formula & symmetry & system & method & remark & result & experiment \\
\hline
NbVO5 (niobium vanadium oxide) & P21/c & - & r2SCAN+U & - & ε_s 57.5 & - \\
Y2Ba3Ge2Se4 & R-3m & - & r2SCAN+rVV10 & - & atomic volume 29.2 Å^3/atom & - \\
Ag3InGa2Se6 (silver indium gallium selenide) & I-4 & - & r2SCAN's bands fitted to HSE06's (with spin-orbit coupling) & - & band gap used in the calculation (HSE06 with spin-orbit coupling) 1.21 eV & - \\
Sb2O2ClF & P-1 & - & r2SCAN+rVV10 & - & shear modulus G 12 GPa; modulus of elasticity in tension 32 GPa & - \\
AlTl3Si2Te6 & P-31c & temperature: 600, bands: hse06, carriers: electrons, doping: 19 & AMSET without the carriers' screening of phonons (r2SCAN's bands fitted to HSE06's, with spin-orbit coupling) & - & n-type carrier mobility at 600 K computed with AMSET 7 cm² V⁻¹ s⁻¹; AMSET-calculated n-type mobility at 600 K along the axis with the second-highest mobility 9 cm² V⁻¹ s⁻¹; relative contribution of polar optical phonons to electron scattering in the pure crystal at 600 K 95 %; electron POP scattering rate at 600 K (undoped crystal) 225.3 per ps; μ_e (n = 10¹⁹ cm⁻³, 600 K, AMSET) 6 cm² V⁻¹ s⁻¹; electrical conductivity σ calculated with AMSET for 10¹⁹ cm⁻³ electron doping at 600 K 10 S/cm & - \\
ordered Sn0.5Ge0.5Se & Pmn21 & - & HSE06 & - & computed E_gap 0.85 eV & - \\
Cu4CdZnO8 & P2/c & - & AMSET without the carriers' screening of phonons (r2SCAN's bands fitted to HSE06's, with spin-orbit coupling) & - & relative contribution of polar optical phonons to electron scattering in the pure crystal at 900 K 99 %; AMSET n-type PF_best/PF_worst at 900 K and the optimal doping for the best axis 1.2; n-type PF_max at 900 K (AMSET, best axis) 6.6 μW/(cm K²); electrical conductivity σ calculated with AMSET for 10¹⁹ cm⁻³ electron doping at 900 K 4 S/cm; μ_e (n = 10¹⁹ cm⁻³, 900 K, AMSET) 2 cm² V⁻¹ s⁻¹ & - \\
Cs2AgVSe4 & Fddd & - & HSE06 & - & computed E_g (direct) 2.23 eV; computed electronic band gap E_g with SOC included 1.99 eV & - \\
In7Se2S7 & C2/m & - & r2SCAN+rVV10 & - & bulk modulus K 55 GPa & - \\
Sc5Zr2NbP8 & R3m & - & r²SCAN & - & ρ_calc 4.25 g/cm³; energy above the lowest-energy combination of other phases 72 meV atom⁻¹; cohesive energy E_c 5.59 eV atom⁻¹; D(E_F) 0.21 per eV per atom & - \\
intermetallic AgZnIn4 & P4/nbm & - & r²SCAN & - & bulk modulus K 54 GPa & - \\
Ca2WO5 & P21 & (10-1) surface & r2SCAN+U & perhaps lowered by a distortion & surface energy γ 0.71 J m-2 & - \\
AlCuGeSiAs4 & Pc & - & HSE06 with independent particles, at long wavelengths & - & long-wavelength birefringence in the independent-particle approximation with HSE06 bands 0.111; zero-frequency refractive index n(0) from HSE06 bands in the IPA 3.26 & - \\
Sc2O3 (scandium oxide) & R-3c & temperature: 300 & r²SCAN & - & r2SCAN BTE lattice thermal conductivity along c at 300 K 15.73 W/m·K & Sc2O3 (Ia-3): thermal conductivity 16.5 W/(m K) (295 K) \\
intermetallic HgCdZn & P3m1 & - & r2SCAN+rVV10, from the Fermi surface & - & ⟨ω_p⟩ 8.90 eV & - \\
HgZnTe2 & P-4m2 & - & r²SCAN & - & atomic volume 31.8 Å^3/atom & - \\
MoO2F2 & R3c & - & r²SCAN & - & shear modulus G 9 GPa; modulus of elasticity in tension 19 GPa & - \\
UWO6 (uranium tungsten oxide) & R-3 & - & r2SCAN+U & - & atomic volume 14.9 Å^3/atom & - \\
Ni2Ge (nickel germanide) & P-62m & spin-orbit: if heavy & r²SCAN & - & lowest principal value of ρ_e-ph at 300 K from r2SCAN with any correction for spin-orbit interaction 11.92 μΩ cm; maximum-to-minimum directional resistivity ratio from r2SCAN with any spin-orbit coupling correction 1.50; phonon-limited resistivity at 77 K from the Ziman formula (r2SCAN, including any spin-orbit correction) 2.53 μΩ cm; temperature coefficient of the phonon-limited resistivity at 300 K (r2SCAN, with any spin-orbit correction) 0.359 % per K; τ_Drude(300 K) 19.5 fs; Drude plasma frequency calculated with r2SCAN 4.05 eV & - \\
ordered GaSb0.25As0.75 & P-43m & (1 1 0) surface & r2SCAN+rVV10 & - & surface energy γ 0.77 J m-2 & - \\
Lu2Ir5InB2 (lutetium iridium indium boride) & P4/mbm & - & r²SCAN & - & heat of formation -0.80 eV atom⁻¹ & - \\
Be11SrAs2P6 & I-4m2 & - & HSE06 & - & computed E_g (direct) 1.11 eV & - \\
CaPb4Se5 (calcium lead selenide) & I4/mmm & temperature: 600, bands: hse06, carriers: holes, doping: 19 & strained cells' levels (r2SCAN, without spin-orbit coupling) & - & hole deformation potential 2.8 eV & - \\
Cr2O3 & R-3c & gap: own, wavelength: 193, thickness: 500 & r2SCAN with independent particles and r2SCAN's gap, where absorption reaches 1 per μm & by direct transitions alone, 0.07 eV above the indirect gap & absorption onset (α = 1 μm⁻¹) 2.65 eV & - \\